Calculated properties

SmHfSi (I4/mmm, #139), P = 3 GPa | MACE-MPA-0 (machine-learned potential) | mean atomic volume 22.3 Å³/atom
GeZrO3 (I4/m) | HSE06@PBE | calculated smallest direct gap 3.040 eV
HfSn3O8 (I-42m, #121) | r2SCAN | mean atomic volume 11.3 Å³/atom
CdB2CGe (Ima2, #46), P = 9 GPa | vdW-DF-cx | mean atomic volume 12.4 Å³/atom
HfTaS3Se (P3m1, #156) | r2SCAN+D3(BJ)-ATM | electronic density of states near the Fermi level (within about 0.2 eV) 0.364 states/eV per atom
HfTa2O6 (P-3m1, #164), at the lattice parameters of HfZr2O6 | r2SCAN | electronic density of states near the Fermi level (within about 0.2 eV) 0.412 states/eV per atom
vacancy-ordered double perovskite cesium tellurium iodide, +2% [111] uniaxial strain | PBEsol | lattice parameter along the a axis 11.66 Å | density 4.846 g/cm3 | mean nearest-neighbour distance 3.191 Å | minimum first-shell coordination distance d_min of Te 2.935 Å | distance from Te to its farthest first-shell neighbor 2.935 Å | ⟨ε⊥⟩ -0.401 %; vs experiment: unstrained Cs2TeI6 (Fm-3m): a = 11.709 Å (300 K, time-of-flight neutron powder diffraction); unstrained Cs2TeI6 (cubic, Fm-3m): density = 4.7 g/cm³
InAl2Sb3 (Imm2, #44) | PBEsol (remark: doubtful) | εs 15.4